orthorhombic Ag3In3SnSb (space group No. 25), -1.2% uniaxial strain along [010]
functional: MACE-MPA-0 (machine-learned potential)
volume per atom: 24.3 Å³/atom

orthorhombic Ta2O5 (space group No. 59)
functional: PBE
volume per atom: 14.2 Å³/atom
experiment: Ta2O5 (Pmmm): volume 12.73 Å³/atom (diffraction)

Sc3NiC4 (space group Immm)
functional: PET-OMat-S (machine-learned potential)
volume per atom: 11.3 Å³/atom

GeSn3S4 (space group Cm), at 2 GPa
functional: rev-vdW-DF2
volume per atom: 22.9 Å³/atom

trigonal In2Ga2SSe3 (space group No. 156)
functional: LDA
volume per atom: 25.2 Å³/atom

orthorhombic HfTiGe2Si2 (space group No. 22)
functional: PBEsol
volume per atom: 15.7 Å³/atom

orthorhombic Cd2MnVO6 (space group No. 63)
functional: PBE+U
volume per atom: 16.1 Å³/atom

Na4MnN2S (space group P4/mmm)
functional: r2SCAN
volume per atom: 15.1 Å³/atom

ZnIn2Se4 (space group I-4), -1% biaxial strain in the (001) plane
functional: PET-OMAD-S (machine-learned potential)
volume per atom: 26.2 Å³/atom
experiment: unstrained ZnIn2Se4 (I-4): volume 26.60 Å³/atom (diffraction)

orthorhombic CoB (space group No. 62)
functional: PBE
volume per atom: 7.7 Å³/atom
experiment: volume 7.86 Å³/atom (diffraction)

zinc-blende BeSe, +1% uniaxial strain along [110]
functional: MS2
volume per atom: 17.1 Å³/atom

NbMoO5 (space group Amm2), -2.25% biaxial strain in the (001) plane
functional: CHGNet 0.3.0 (machine-learned potential)
volume per atom: 13.8 Å³/atom

tetragonal Mn3Co3Sn2 (space group No. 115), -0.8% biaxial strain in the (001) plane
functional: MACE-MPA-0 (machine-learned potential)
volume per atom: 13.9 Å³/atom

tetragonal PbTiO3 (space group No. 99), -1.5% biaxial strain in the (100) plane
functional: PBEsol
volume per atom: 12.4 Å³/atom
experiment: unstrained PbTiO3 (P4mm): volume 12.62 Å³/atom (298 K, diffraction)

SnGeBi4Se8 (space group C2/m)
functional: LDA
volume per atom: 26.2 Å³/atom

tetragonal La3Si2 (space group No. 127), at 2 GPa
functional: RPBE
volume per atom: 27.9 Å³/atom

monoclinic HfSeTe (space group No. 12), -0.5% uniaxial strain along [010]
functional: PBE+D3(BJ)
volume per atom: 26.7 Å³/atom

trigonal PbSb2O6 (space group No. 162)
functional: r2SCAN
volume per atom: 14.7 Å³/atom
experiment: volume 14.49 Å³/atom (diffraction)

rhombohedral Cd3HgSeTe3 (space group No. 160)
functional: PBEsol
volume per atom: 32.9 Å³/atom

rhombohedral PbSnI6 (space group No. 146)
functional: PBE+D3(BJ)
volume per atom: 40.8 Å³/atom

tetragonal HfZrGe2O8 (space group No. 82), -1% biaxial strain in the (001) plane
functional: r2SCAN
volume per atom: 10.3 Å³/atom

orthorhombic Eu2Ag5Al5 (space group No. 47)
functional: PBE+U
volume per atom: 20.5 Å³/atom

hexagonal Ta2NbN3 (space group No. 187)
functional: PBE
volume per atom: 10.9 Å³/atom

rhombohedral Ti4C3 (space group No. 166), -3% biaxial strain in the (10-10) plane
functional: PET-OMAD-S (machine-learned potential)
volume per atom: 12.2 Å³/atom